GGA-PBEsol gives molybdenum phosphide (P6_3/mmc) a Debye characteristic temperature from elastic data of 620.9 K. When MoP (hexagonal WC-type, P-6m2) is measured, the Debye temperature is 573 K (single crystal, calorimetric, specific heat).

HSE predicts that Cu5RuAl6 (Cmmm) has a Debye characteristic temperature from elastic data of 445.4 K.

r²SCAN gives AgIn4I5 (R-3m) a Debye characteristic temperature from elastic data of 83.30 K.

GGA-PBEsol gives ZnPb2S2Se (C2) a Debye characteristic temperature from elastic data of 210.3 K.